Simulation summary

| formula | symmetry | case | expt. | functional | remark | result |
|---|---|---|---|---|---|---|
| Al3 As1 Ga1 P3 | #8 | under biaxial strain of +2% in the (001) plane | - | GGA-PBEsol | - | reciprocal of the direction-averaged inverse hole effective mass 0.258 m_0; energy difference ΔE with respect to the unstrained lattice 7.315 meV per atom; mean biaxial stress (tension positive) 2.784 GPa |
| C1 Cr1 Mo1 | #119 | in the unit cell of WMoC | - | GGA-PBEsol | - | calculated band gap E$_{g}$ 0.00 eV |
| anhydrite (CaSO4) | Cmcm | -0.8% uniaxial strain along [100] | unstrained CaSO4 (Cmcm): volume = 12.72 Å³/atom (diffraction) | GGA-PBEsol | - | volume 12.5 Å^3/atom |
| cubic indium(III) oxide | - | - | band gap = 2.9 eV (cubic bixbyite) | HSE06@PBE | - | calculated band gap E$_{g}$ 2.50 eV |
| As2 Ga3 In3 N4 | #8 | under biaxial strain of +3% in the (001) plane | - | GGA-PBEsol | - | unit cell dimension a 13.86 angstrom; b-axis length 3.643 angstrom; lattice parameter c 8.557 angstrom; density 6.028 g cm⁻³; average nearest-neighbor distance ⟨d$_{NN}$⟩ 2.074 angstrom; shortest center-to-vertex distance in the Ga coordination polyhedron 1.917 angstrom |
| O6 Pb1 Sr1 Ti2 | #99 | - | - | r²SCAN | - | calculated smallest direct gap 2.833 eV |
| PtCu3Al8 | C222 | -3% biaxial strain in the (100) plane, other dimensions held | - | GGA-PBEsol | doubtful | energy difference ΔE with respect to the unstrained lattice 26.00 meV per atom |
| C2 Cr1 Hf1 | #123 | - | - | PET-OMat-S (machine-learned potential) | not the ground state | volume 10.9 Å^3/atom |
| Hf3 N8 Si3 | #174 | - | - | LDA | - | electron effective mass m* 0.46 m_0 |
| Ga5AlP6 | Cm | - | - | GGA-PBE | - | density 3.723 g cm⁻³; average nearest-neighbor distance ⟨d$_{NN}$⟩ 2.380 angstrom; unit cell dimension a 14.45 angstrom; b-axis length 3.883 angstrom; lattice parameter c 9.279 angstrom; cell angle beta (conventional cell) 105.8 ° |
| y-yttrium pyrosilicate | - | -2% [100] uniaxial strain | unstrained Y2Si2O7 (P21/m): volume = 12.79 Å³/atom (diffraction) | PET-OMat-S (machine-learned potential) | - | volume 13.1 Å^3/atom |
| nickel (Ni) | - | - | shear modulus = 77 GPa (approximate), Young's modulus = 210 GPa (fcc), C11 = 247 GPa (cubic, single crystal, 298 K) | GGA-PBE | - | DOS near E$_{F}$ (about ±0.2 eV) 1.700 states/eV per atom; avg. Fermi velocity v$_{F}$ 2.768 10⁵ m/s; spin polarization ratio near the Fermi energy -79.74 %; Hill shear modulus 94.11 GPa; E$_{Hill}$ 243.4 GPa; C11 274.4 GPa |
| In2BP2As | I-4m2 | - | - | GGA-PBEsol | - | incompressibility 80 GPa |
| LiCa2Al | Fm-3m | - | - | r²SCAN | - | volume 27.7 Å^3/atom |
| wurtzite-derived magnesium germanium nitride | - | under biaxial strain of -2.25% in the (001) plane | - | GGA-PBE | - | lowest q = 0 optical phonon frequency ν$_{opt}$ (minus sign if imaginary) 152.0 cm^-1; average ε$_{∞}$ 4.943; orientationally averaged refractive index in the long-wavelength limit 2.223 |
| Ge1 In2 O7 Si1 | #8 | under biaxial strain of +1.6% in the (001) plane | - | GGA-PBEsol | - | energy difference ΔE with respect to the unstrained lattice 2.882 meV per atom; mean biaxial stress (tension positive) 2.542 GPa |
| FeCoNi2 | Pmmm | -1% biaxial strain in the (001) plane | - | GGA-PBEsol | - | unit cell dimension a 2.416 angstrom; b-axis length 3.514 angstrom; lattice parameter c 4.918 angstrom; density 9.232 g cm⁻³; average nearest-neighbor distance ⟨d$_{NN}$⟩ 2.416 angstrom; shortest center-to-vertex distance in the Ni coordination polyhedron 2.416 angstrom |
| Au2GeP2 | Cmcm | - | - | r²SCAN | - | lowest q = 0 optical phonon frequency ν$_{opt}$ (minus sign if imaginary) -54.95 cm^-1 |
| Bi1 Na1 O6 Ru2 | #35 | - | - | WC | doubtful: it includes the strain energy of another functional's geometry | total energy with respect to the P4mm structure -5.10 meV per atom |
| w-boron nitride | - | under biaxial strain of -1.5% in the (0001) plane | - | GFN1-xTB (tight binding) | - | lowest q = 0 optical phonon frequency ν$_{opt}$ (minus sign if imaginary) 459.1 cm^-1 |
| Mo1 N2 V1 | #194 | under biaxial strain of -1.6% in the (0001) plane | - | LAK | - | DOS near E$_{F}$ (about ±0.2 eV) 0.252 states/eV per atom |
| As1 O7 V1 Zn2 | #12 | ordered C2/m structure with 0% unlike-atom pairs | - | PET-OMat-S (machine-learned potential) | - | ΔE relative to the Cm configuration 11.84 meV per atom |
| Cu3Au-type VPt$_{3}$ | - | - | VPt3 (phase not stated): ordered moment = 1 μB (for V, 1.7 K, atomically ordered) | LDA | - | C12 229.6 GPa; C44 161.5 GPa; maximum local spin moment 1.264 Bohr magnetons; ν$_{H}$ 0.306; longitudinal sound velocity v$_{l}$ (polycrystalline) 5.015 km/s; isotropic aggregate V$_{S}$ 2.653 km/s |
| Ti2CO | R-3m | - | - | GGA-PBE | - | volume 10.1 Å^3/atom |
| HfSnS4 | - | sheet | - | HSEsol | - | VBM depth below vacuum 7.28 eV |
| Hf1 Mo1 O8 Ti2 | #21 | - | - | TPSS | doubtful: the average over energy may be far from the value at the Fermi level itself, and can even change the other way | DOS near E$_{F}$ (about ±0.4 eV) 0.336 states/eV per atom; spin polarization ratio near the Fermi energy 80.32 % |
| Lu1 O6 Sc1 Ti2 | #164 | - | - | MACE-MPA-0 (machine-learned potential) | - | Hill shear modulus 58.01 GPa; E$_{Hill}$ 156.9 GPa; C11 269.7 GPa; C12 179.4 GPa; C13 120.0 GPa; C33 238.2 GPa |
| Ir1 Mg1 O6 Pb2 | #225 | - | - | GGA-PBE | - | volume 12.8 Å^3/atom |
| Nb1 O8 Ti1 V2 | #65 | - | - | revPBE | - | net spin moment 0.25 μ_B/atom |
| LiCl | P63mc | +0.8% uniaxial strain along [0001] | unstrained LiCl (NaCl structure, Fm-3m): band gap = 9.4 eV | RPBE | - | calculated smallest direct gap 6.076 eV |
| Al1 Ga2 In1 O6 | #164 | - | - | MACE-MPA-0 (machine-learned potential) | - | ΔH$_{f}$ -2.12 eV per atom |
| orthorhombic KGdF$_{4}$ | - | - | - | PBE+U | - | net spin moment 1.17 μ_B/atom |